DFT results

## Ti3Tc2Al [P4/mmm]
DFT-r2SCAN results
shear modulus: 78 GPa
Young's modulus: 203 GPa

## NbS3-I [No. 2]
r2SCAN+rVV10 results
shear modulus: 28 GPa
Young's modulus: 70 GPa

## orthorhombic AlLiSeS [No. 25]
r2SCAN+rVV10 results
shear modulus: 22 GPa
Young's modulus: 58 GPa

## orthorhombic W2MgO6 [No. 31]
r2SCAN+U results
shear modulus: 82 GPa
Young's modulus: 206 GPa

## monoclinic Fe2Sr2Ge2N [No. 12]
DFT-r2SCAN results
shear modulus: 39 GPa
Young's modulus: 95 GPa

## cubic HgPo [No. 225]
DFT-r2SCAN results
shear modulus: 15 GPa
Young's modulus: 41 GPa

## BeAl2SiN4 [I-42m]
DFT-r2SCAN results
shear modulus: 149 GPa
Young's modulus: 365 GPa

## omega-phase Ti, spin-restricted
DFT-r2SCAN results
shear modulus: 70.5 GPa
Young's modulus: 176 GPa
experiment: Ti (P6/mmm): shear modulus = 60 GPa (polycrystal, resonant ultrasound), Young's modulus = 152 GPa (polycrystal, resonant ultrasound)

## YMn6Sn6 [P6/mmm]
DFT-r2SCAN results
shear modulus: 48 GPa
Young's modulus: 113 GPa

## monoclinic MoLiRbO4 [No. 9]
DFT-r2SCAN results
shear modulus: 14 GPa
Young's modulus: 35 GPa

## orthorhombic Sn4CoGd2 [No. 38]
DFT-r2SCAN results
shear modulus: 37 GPa
Young's modulus: 95 GPa

## triclinic FeO [No. 2]
DFT-r2SCAN results
shear modulus: 69 GPa
Young's modulus: 184 GPa
experiment: FeO (cubic, Fm-3m): shear modulus = 46.8 GPa (single crystal, isotropic average from single-crystal constants, nonstoichiometric wüstite, zero-pressure value of linear fit, GHz ultrasonic interferometry)